DFT results

1. rocksalt LaP, pressure: 2 GPa: BLYP theoretical E_g 0.00 eV
2. Al₂AsSb [P4̄m2, No. 115], -1.2% strain applied along the [001] axis: GW (G₀W₀@PBE) theoretical E_g 1.29 eV
3. Pb [Fm3̄m, No. 225]: SCAN theoretical E_g 0.00 eV [expt.: band gap = 0 eV (a metal, no gap)]
4. CdHgS₂ [P3m1, No. 156], pressure: 4 GPa: PBE0 theoretical E_g 2.05 eV
5. Al2SbP [P3m1]: HSE06 hybrid DFT theoretical E_g 0.84 eV
6. CsCl-type TiAl, at the lattice parameters of TiMo: rev-vdW-DF2 theoretical E_g 0.00 eV [expt.: unstrained TiAl (phase not stated): band gap = 0 eV (metallic, no gap)]
7. wurtzite SiC: revPBE+D3(BJ) theoretical E_g 2.35 eV [expt.: band gap = 3.33 eV (2H, indirect)]
8. rocksalt SrSe [Fm3̄m, No. 225]: GW (G₀W₀@PBE) theoretical E_g 3.54 eV [expt.: band gap = 3.81 eV (single crystal, optical spectra)]
9. MgO [Fm-3m], at 3 GPa: GGA-PBEsol theoretical E_g 4.81 eV [expt.: MgO (Fm-3m) at ambient pressure: band gap = 7.8 eV (direct)]
10. omeiite (OsAs₂): GGA-PBE theoretical E_g 0.57 eV [expt.: optical gap = 0.9 eV (298 K, approximate, diffuse reflectance)]
11. ZnO [F-43m]: GW (G₀W₀@PBEsol) theoretical E_g 1.83 eV [expt.: band gap = 3.27 eV (zinc blende)]
12. HfTiN2 [R3m], on the lattice of HfZrN2: GGA-PBEsol theoretical E_g 0.00 eV
13. HfPtSi [F4̄3m, No. 216], biaxial ε_∥ = +1.5%, (111) plane: GW (G₀W₀@PBE) theoretical E_g 1.47 eV
14. B2NP [P-4m2]: HSE06@PBE theoretical E_g 1.37 eV
15. CuRu₃ [P4/mmm, No. 123], at the lattice parameters of CuAl₃: GGA-PBEsol theoretical E_g 0.00 eV
16. antifluorite Na₂Se, pressure: 3 GPa: HSE06@PBE theoretical E_g 3.28 eV
17. GaB₂N₂P [P3m1, No. 156], at the lattice parameters of AlB₂N₂P: HSE03 theoretical E_g 1.21 eV
18. rocksalt PbSe [Fm3̄m, No. 225], pressure: 4 GPa: B3PW91 theoretical E_g 0.88 eV [expt.: PbSe (halite, Fm-3m) at ambient pressure: band gap = 0.27 eV]
19. antifluorite Li2Se [Fm-3m], +0.5% biaxial strain in the (001) plane: GW (G₀W₀@PBEsol) theoretical E_g 4.31 eV
20. wurtzite AlSb: HSE06@PBE theoretical E_g 1.58 eV [expt.: AlSb (phase not stated): band gap = 1.6 eV (indirect, conduction minimum at X)]
21. ScAlN₂ [P4̄m2, No. 115], biaxially strained by +2% in the (001) plane, cell otherwise fixed: GGA-PBE theoretical E_g 2.19 eV
22. cooperite (PtS), biaxial ε_∥ = -3%, (001) plane: GGA-PBEsol theoretical E_g 0.39 eV [expt.: unstrained PtS (P42/mmc): band gap = 0.64 eV (thermal gap)]
23. lonsdaleite Si, biaxial ε_∥ = +1.5%, (101̄0) plane: GFN1-xTB (tight binding) theoretical E_g 0.34 eV [expt.: unstrained Si (4-layer polytype, P63/mmc): band gap = 1.2 eV (optical transmission)]
24. L11 PtCu [R-3m], at 10 GPa: GGA-PBE theoretical E_g 0.00 eV